InSbNP (P3m1) (-1% biaxial strain in the (0001) plane) was studied in PBE+D3(BJ), where its average volume per atom equals 22.2 Å³/atom.
Sc$_{2}$InN$_{3}$ (P$\bar{3}$m1) was studied in PBE, where its average volume per atom equals 12.0 Å³/atom.
Within GFN1-xTB (tight binding), α-Sn (Fd$\bar{3}$m) is found to have an average volume per atom of 34.4 Å³/atom. Experiment gives Sn (Fd-3m) a volume of 34.19 Å³/atom (diffraction).
beta1-NiZn (+3% uniaxial strain along [100]) was studied in PBEsol, where its average volume per atom equals 11.6 Å³/atom. Measurements on unstrained NiZn (P4/mmm) find a volume of 12.19 Å³/atom (diffraction).
Within r²SCAN, orthorhombic LaBO$_{3}$ (at 6 GPa) is found to have an average volume per atom of 11.8 Å³/atom. As measured, LaBO3 (Pnma) at ambient pressure has a volume of 12.39 Å³/atom (296 K, diffraction).
Within r2SCAN+SOC, Ta$_{2}$O$_{5}$ (C2/m) is found to have an average volume per atom of 17.5 Å³/atom. As measured, Ta2O5 (Pmmm) has a volume of 12.73 Å³/atom (diffraction).
LaCu$_{3}$Pt$_{2}$ (P6/mmm) (+0.8% uniaxial strain along [1-100]) was studied in r²SCAN, where its average volume per atom equals 16.9 Å³/atom.
Within r²SCAN, PtIr2NiSi4 (Pm) is found to have an average volume per atom of 14.0 Å³/atom.
Within PET-OMat-S (machine-learned potential), CdCoO2 (P-4m2) (remark: not the ground state) is found to have an average volume per atom of 14.5 Å³/atom.
TaNb$_{2}$C$_{3}$ (P$\bar{6}$m2) was studied in PBEsol, where its average volume per atom equals 12.9 Å³/atom.
GeSi$_{2}$O$_{6}$ (C222) (at 12 GPa) was studied in PBE, where its average volume per atom equals 13.6 Å³/atom.
alpha-cristobalite SiO2 (P41212) was studied in WC, where its average volume per atom equals 15.0 Å³/atom. Measurements on SiO2 (P41212) find a volume of 14.11 Å³/atom (10 K, diffraction).